PET-OMAD-S (machine-learned potential) predicts that antifluorite GeMg$_2$ has a lowest zone-centre optic mode frequency (negative when imaginary) of 209.8 cm⁻¹.
DFT (PBE) predicts that K$_4$S$_4$Sn [P$\bar{4}$3m, cubic] (+1.5% (001) biaxial strain) has an electron effective mass m* of 0.41 m0.
DFT-LDA predicts that NiTeSe [P3m1] has a computed bandgap of 0.00 eV.
DFT (PBE) gives Pb$_2$STe [P4/mmm, tetragonal] a c$_{33}$ of 111.3 GPa, a c$_{44}$ of 15.17 GPa, a ν$_H$ of 0.254, a longitudinal sound velocity v$_l$ (polycrystalline) of 3.220 km s⁻¹, a speed of sound (shear waves, polycrystal) of 1.850 km s⁻¹ and a θ$_D$ from elastic constants of 193.4 K.
rev-vdW-DF2 gives GeN$_2$Sn [P$\bar{6}$m2, hexagonal] a formation enthalpy of 0.64 eV/atom.
PBE+U predicts that Co$_2$F$_9$Fe [P1, triclinic] has a lattice parameter along the a axis of 5.213 Å, a unit cell dimension b of 5.376 Å and a cell parameter along the c axis of 12.95 Å.
HSE06@PBE predicts that HfO$_4$Zr [P$\bar{4}$m2, tetragonal] (-3% uniaxial strain parallel to [001]) has a computed minimum direct band gap of 6.040 eV.
DFT (PBE) gives Ba$_3$O$_9$SnTi$_2$ [P4/mmm, tetragonal] (16 GPa) a ΔV/V$_0$ of -8.197 %.
PBE+U gives LaCrSeO6 [P-31c] a largest local magnetic moment (spin contribution) of 2.890 μ_B.
DFT (PBEsol) predicts that AlGaP$_2$ [Pmn2$_1$, orthorhombic] (+1.5% (001) biaxial strain) has a maximum first-shell bond length around aluminum of 2.380 Å and an out-of-plane strain normal to (001) of -1.474 %.
LDA (VWN) gives half-Heusler BiDyPt an electronic DOS in a window of about ±0.2 eV centered on the Fermi energy of 3.597 states/eV per atom, an avg. Fermi velocity v$_F$ of 0.454 10⁵ m/s, a spin polarisation near the Fermi level of -94.18 % and a largest local magnetic moment (spin contribution) of 4.749 μ_B.
PBE+D3(BJ) gives In8Te2Se3S3 [P3m1] (-0.8% uniaxial strain along [1-100]) an average transverse strain of 0.216 %.
r2SCAN meta-GGA gives Ge$_2$Pd$_2$PtZr [P2/m, monoclinic] an electronic DOS in a window of about ±0.4 eV centered on the Fermi energy of 0.556 states/eV per atom.
DFT (PBE) predicts that B1 BaSe (+1.6% (001) biaxial strain) has an E$_{strained}$ − E$_{unstrained}$ of 4.468 meV/atom and an average in-plane stress (tensile positive) of 1.289 GPa.
GW (G0W0 from PBE) predicts that Ge$_2$SSe [P2$_1$/m, monoclinic] (-1.5% uniaxial strain parallel to [010]) has a computed bandgap of 1.24 eV. When unstrained Ge2SSe (alloy, Pnma) is measured, the band gap is 1.28 eV (optical absorption).
MACE-MPA-0 (machine-learned potential) gives CoP2O6 [P42/mnm] a V/N of 8.6 Å³ per atom. Experimentally, CoP2O6 (C2/c) has a volume of 11.84 Å³/atom (diffraction).
MACE-MPA-0 (machine-learned potential) predicts that Ag$_2$SnTe$_3$ [Cc, monoclinic] has a Hill-averaged shear modulus G$_H$ of 8.52 GPa, a polycrystalline Young's modulus (Hill) of 23.52 GPa, a ν$_H$ of 0.380, a longitudinal sound velocity v$_l$ (polycrystalline) of 2.765 km s⁻¹, a speed of sound (shear waves, polycrystal) of 1.216 km s⁻¹ and a θ$_D$ from elastic constants of 125.6 K.
DFT (PBE) gives Hf3ZrO8 [P-4m2] a formation enthalpy of -3.41 eV/atom.
DFT (PBE) gives Co$_3$Ge$_2$S$_2$ [R$\bar{3}$m, rhombohedral] an electronic DOS in a window of about ±0.2 eV centered on the Fermi energy of 0.522 states/eV per atom, a spin polarisation near the Fermi level of 34.39 % and a largest local magnetic moment (spin contribution) of 0.264 μ_B.
optB88-vdW predicts that NbRu$_2$Ta [P4/mmm, tetragonal] (-0.8% (001) biaxial strain) has an electronic DOS in a window of about ±0.2 eV centered on the Fermi energy of 0.886 states/eV per atom, an avg. Fermi velocity v$_F$ of 3.951 10⁵ m/s and an average in-plane stress (tensile positive) of -2.438 GPa.
DFT (PBEsol) gives Co$_3$Fe$_2$Ni$_3$ [Pmmm, orthorhombic] a lattice parameter along the a axis of 3.470 Å, a unit cell dimension b of 3.484 Å, a cell parameter along the c axis of 7.011 Å, a theoretical density of 9.102 g/cm3 and an average nearest-neighbor distance of 2.458 Å.
DFT (PBEsol) gives L11 CuNi (remark: doubtful) an electronic DOS in a window of about ±0.2 eV centered on the Fermi energy of 0.845 states/eV per atom and a spin polarisation near the Fermi level of -25.73 %.
r2SCAN meta-GGA gives AsBa$_2$O$_6$V [Amm2, orthorhombic] a D(E$_F$) of 0.202 states/eV per atom and a spin polarisation near the Fermi level of 83.59 %.
DFT (PBEsol) predicts that spinel Al$_2$CdS$_4$ [Fd$\bar{3}$m, cubic] has a V/N of 19.2 Å³ per atom. Measurements on Al2CdS4 (I-4) find a volume of 22.82 Å³/atom (diffraction).